DFT results

When ordered CuAl0.5Ga0.5S2 (I-4) is calculated with PBE+D3, the direction-averaged hole mass mh (harmonic mean) is 0.533 m_e.

We ran LDA on TiWN (Cm) and found that its ΔHf is -1.17 eV/atom.

When KBiZr2O6 (C2/m) ((010) plane strained biaxially by +0.75%) is calculated with MACE-MPA-0 (machine-learned potential), the atomic volume is 19.1 Å3/atom.

We ran PBEsol on CrN (Fm-3m) (lattice parameters set to NbN values) and found that its D(E) averaged from about 0.2 eV below to about 0.2 eV above EF is 0.873 states/eV per atom, its spin polarization near EF is 79.32 % and its maximum site-projected spin moment is 2.667 Bohr magnetons. Experiment gives unstrained CrN (Fm-3m) an ordered moment of 2.4 μB (for Cr, in the orthorhombic phase below the Néel point, by neutron diffraction).

We ran LDA on Ni3Co3Al2 (P-6m2) and found that its ΔHf is -0.32 eV/atom.

When VNbO4 (Cmmm) ((100) plane strained biaxially by -1%) is calculated with PBE, the atomic volume is 11.0 Å3/atom.

We ran PBEsol on ZnC2Se2 (Pc) ((010) plane strained biaxially by -1.2%) and found that its strain energy Es is 2.190 meV/atom and its mean in-plane stress σ∥ (positive = tensile) is -1.435 GPa.

We ran PBEsol on Cu2ZnSnS4 (I-42m) ([110]–[001] shear strain: +1.5%) and found that its strain energy Es is 0.569 meV/atom and its shear stress τ is 0.631 GPa.

When ordered Mg0.5Zn0.5O (R3m) (biaxially strained by -4.5% in the (0001) plane, cell otherwise fixed) is calculated with HSE06@PBE, the computed direct band gap is 3.600 eV. Experiment gives Mg0.5Zn0.5O (alloy, P63mc) a band gap of 4.5 eV (film).

We ran PBEsol on CoNiGeSi (P21) ((001) plane strained biaxially by +1%) and found that its D(E) averaged from about 0.2 eV below to about 0.2 eV above EF is 0.455 states/eV per atom, its strain energy Es is 1.950 meV/atom and its mean in-plane stress σ∥ (positive = tensile) is 2.713 GPa.

When Ti2CN (R-3m) is calculated with r2SCAN+rVV10, the atomic volume is 9.7 Å3/atom.

We ran LDA on RuCoNiSi6 (P3m1) ((0001) plane strained biaxially by -0.75%) and found that its D(E) averaged from about 0.2 eV below to about 0.2 eV above EF is 0.386 states/eV per atom.

We ran PBEsol on natroxalate (NaCO2) and found that its average electron effective mass is 3.02 m_e.

When In2SeS (P-6m2) is calculated with HSE06@PBE, the computed direct band gap is 1.171 eV.

We ran LDA on SrMg2Bi2 (P-3m1) and found that its ΔHf is -0.67 eV/atom.

When rutile TiO2 ((001) plane strained biaxially by +1.5%) is calculated with WC, the atomic volume is 10.6 Å3/atom. Measurements on unstrained TiO2 (P42/mnm) find a volume of 10.41 Å³/atom (diffraction).

We ran PET-MAD-S 1.6 (machine-learned potential) on K2PbSnH6 (P4/mmm) and found that its atomic volume is 17.3 Å3/atom.

When ordered Cs0.5Rb0.5CdF3 (Fm-3m) (-1% [111] uniaxial strain) is calculated with PBE, the strain energy Es is 0.377 meV/atom and the uniaxial stress (+ tensile, − compressive) is -0.513 GPa.

When ordered NbW0.5Mo0.5Se4 (Imm2) is calculated with PBE+D3(BJ), the D(E) averaged from about 0.4 eV below to about 0.4 eV above EF is 0.396 states/eV per atom.

When MnCo (P-6m2) is calculated with MEAM (force field), the atomic volume is 11.5 Å3/atom.

When Co3Ni2Si10 (Immm) (+1% biaxial strain in the (001) plane) is calculated with PBEsol, the D(E) averaged from about 0.4 eV below to about 0.4 eV above EF is 0.219 states/eV per atom, the strain energy Es is 2.368 meV/atom and the mean in-plane stress σ∥ (positive = tensile) is 3.245 GPa.

When a sheet of Al2TeSe is calculated with PBEsol (remark: doubtful), the conduction band minimum below the vacuum level is 3.73 eV.

When a two-dimensional (2D) nanosheet of In5GaS6 is calculated with LDA (remark: doubtful), the ionisation energy is 6.60 eV.

We ran rev-vdW-DF2 on Pt2Ga (P-62m) and found that its D(E) averaged from about 0.2 eV below to about 0.2 eV above EF is 0.509 states/eV per atom.